{"formula": "ordered Cd0.5Hg0.5BrI", "sg": "P-4m2, No. 115", "case": "Te incorporated on the I sublattice, 1 of 8 replaced", "xc": "MACE-MPA-0+D3(BJ) (machine-learned potential)", "energy of substitution [eV]": 1.8}
{"formula": "Y3Sc2InN6", "sg": "P3m1, No. 156", "case": "Hf incorporated on the Y sublattice (site 3 of 3), 1 of 9 replaced", "xc": "DFT-r2SCAN", "energy of substitution [eV]": -0.4}
{"formula": "Ba2AlSb(010) surface", "sg": "Amm2, No. 38", "case": "thickness t = 5.2 Å", "xc": "DFT-PBE", "surface energy γ [J/m2]": 0.6}
{"formula": "HfCoNiSi2(100) surface", "sg": "I-4m2, No. 119", "case": "thickness t = 3.7 Å", "xc": "DFT-PBEsol", "remark": "doubtful: the cells may differ in a second way, such as a distortion that only some of them made, so their differences needn't come from the stated change", "electron work function [eV]": 4.5}
{"formula": "rhodium aluminide", "case": "thin (110)-oriented layer, approx. thickness 8 Å, Fe instead of the outermost Al", "xc": "DFT (LDA)", "electronic density of states near the Fermi level (within about 0.2 eV) [states/eV per atom]": 0.744, "spin polarization near the Fermi level [%]": -34.84, "maximum local spin moment [Bohr magnetons]": 3.185}
{"formula": "NaGdSSe(11-20) surface", "sg": "R3m, No. 160", "case": "thickness t = 4.1 Å", "xc": "DFT-PBEsol", "calculated energy gap [eV]": 1.9}
{"formula": "Al2Ga4Se3S3", "sg": "Cm", "xc": "PET-OMat-S+D3(BJ) (machine-learned potential)", "bulk modulus B_0 [GPa]": 32}
{"formula": "In2GaAl2AsSb4", "sg": "C2", "xc": "BLYP+D3(BJ)", "remark": "doubtful: it includes the strain energy of another functional's geometry", "heat of formation [eV/atom]": -0.2}
{"formula": "YLuO3(11-20) surface", "sg": "P6_3/mmc, No. 194", "case": "thickness t = 3.6 Å", "xc": "DFT-PBEsol", "surface energy γ [J/m2]": 1.1}
{"formula": "germanium", "sg": "P6_3/mmc, No. 194", "case": "Mg at a substitutional site (site 1 of 2), 1 of 36 replaced", "xc": "DFT-PBEsol", "remark": "doubtful: the cells may differ in a second way, such as a distortion that only some of them made, so their differences needn't come from the stated change", "a [Å]": 2.982, "c-axis lattice parameter [Å]": 9.610, "avg. dopant–NN distance (12 neighbors) [Å]": 3.030, "change in cell volume per atom [%]": 0.216}
{"formula": "ordered Sn0.25Si0.25Ge0.5", "sg": "P1, No. 1", "case": "neutral Si-on-Ge antisite (site 4 of 4), 32-site supercell, all Δμ = 0 relative to the elemental phases", "xc": "DFT-PBEsol", "remark": "doubtful: it includes the strain energy of another functional's geometry", "formation energy [eV]": 0.1}
{"formula": "orthorhombic dinickel silicide(100) surface", "case": "thickness t = 4.9 Å", "xc": "DFT-PBEsol", "electronic density of states near the Fermi level (within about 0.2 eV) [states/eV per atom]": 0.738}
{"formula": "GaSe", "sg": "P-6m2", "case": "sheet, 1 layer", "xc": "HSE06@PBE", "ionization potential (IP) [eV]": 6.3, "measured": "GaSe (P-6m2): ionisation energy 5.4 eV (ultraviolet photoemission in ultrahigh vacuum)"}
{"formula": "Nb2CN(100) surface", "sg": "Imm2, No. 44", "case": "thickness t = 6.0 Å", "xc": "DFT-PBEsol", "electron work function [eV]": 3.6}
{"formula": "ordered Hf0.5Zr0.5N", "sg": "P-6m2, No. 187", "xc": "PET-MAD-S 1.6 (machine-learned potential)", "heat of formation [eV/atom]": -1.9}
{"formula": "SnPtS2Se2", "sg": "C2/m, No. 12", "xc": "DFT-r2SCAN", "electronic density of states near the Fermi level (within about 0.2 eV) [states/eV per atom]": 0.040}